Computed values

Crystal & Space group & System & experiment & Functional & Remark & Result \\
\hline
W3MoO12 & P4 & -0.75% biaxial strain in the (001) plane & - & DFT (PBE) & - & cell length a 5.252 Å; volumetric mass density 6.200 g/cm^3; mean nearest-neighbour (NN) spacing 1.821 Å; distance from molybdenum to the closest atom in its first coordination shell 1.721 Å; largest Mo–ligand distance in the first coordination shell 1.903 Å; strain along the (001) plane normal 0.363 % \\
Zr2Ti2Si3Ge & Pm & +1.5% shear strain between [100] and [001] & - & MACE-MPA-0 (machine-learned potential) & - & strain energy 0.995 meV atom⁻¹; shear stress τ 1.293 GPa \\
HfZrGe2O8 & P2 & -1% biaxial strain in the (100) plane & - & DFT (r2SCAN) & - & largest Hf–ligand distance in the first coordination shell 2.077 Å; strain along the (100) plane normal 1.162 % \\
RuPdGeSi & P4mm & - & - & revTPSS & - & average DOS within approximately ±0.2 eV of the Fermi level 0.361 states/eV per atom; mean magnitude of the group velocity on the Fermi surface 4.331 10⁵ m/s \\
wurtzite ZnS & P6$_{3}$mc & - & ZnS (phase not stated): electronic permittivity 5.07 (square of refractive index, labelled sodium D line); ZnS (wurtzite, P63mc): size of the birefringence 0.02; ZnS (zincblende, F-43m): refractive index 2.37 (average index) & DFT (PBE) & - & lowest Γ-point phonon frequency excluding acoustic modes (imaginary reported as negative) 67.01 cm-1; average high-frequency dielectric constant 5.847; directionally averaged long-wavelength refractive index 2.418; refractive index difference n$_{e}$ − n$_{o}$ 0.023 \\
HfMoCN & P3m1 & - & - & PET-OMAD-S (machine-learned potential) & - & VRH shear modulus G 161.5 GPa; Young's modulus E in the Hill approximation 405.3 GPa; c$_{11}$ 488.8 GPa; c$_{12}$ 145.6 GPa; c$_{13}$ 145.9 GPa; c$_{33}$ 646.9 GPa \\
BiTaO4 & I41/amd & -3% uniaxial strain along [001] & unstrained BiTaO4 (Pnna): volume 13.72 Å³/atom (diffraction) & DFT (PBEsol) & - & mean atomic volume 15.5 Å^3/atom \\
AgCuGa2Se4 & I-4 & -1% biaxial strain in the (001) plane & - & PET-MAD-S 1.6 (machine-learned potential) & - & strain energy 0.918 meV atom⁻¹; mean in-plane stress (negative in compression) -0.632 GPa \\
2H-PbI$_{2}$ & - & -1.2% (0001) biaxial strain & - & PBE+D3(BJ) & - & electron band mass 0.31 m_e \\
TaNbCrN$_{3}$ & Imm2 & - & - & optB88-vdW & - & net magnetic moment μ 0.43 μ_B/atom \\
SnPSe$_{3}$ & P2$_{1}$/c & - & volume 25.25 Å³/atom (diffraction) & PET-OMAD-S (machine-learned potential) & - & mean atomic volume 24.4 Å^3/atom \\
SnSi$_{3}$ & P3m1 & -0.8% (0001) biaxial strain & - & DFT (PBE) & - & strain along the (0001) plane normal 0.282 % \\
TiNbCN & R3m & - & - & DFT (PBE) & - & mean atomic volume 10.5 Å^3/atom \\
Pb$_{2}$SnO$_{4}$ & P4$_{2}$/mbc & at 2 GPa & - & AM05 & doubtful & reciprocal of the direction-averaged inverse hole effective mass 1.217 m_e \\
TiMoCo$_{2}$ & Cmmm & - & - & AM05 & - & average DOS within approximately ±0.2 eV of the Fermi level 1.053 states/eV per atom; mean magnitude of the group velocity on the Fermi surface 3.363 10⁵ m/s \\
NbWS2Se2 & P-6m2 & +2% biaxial strain in the (0001) plane & - & r2SCAN+rVV10 & - & average DOS within approximately ±0.2 eV of the Fermi level 0.500 states/eV per atom \\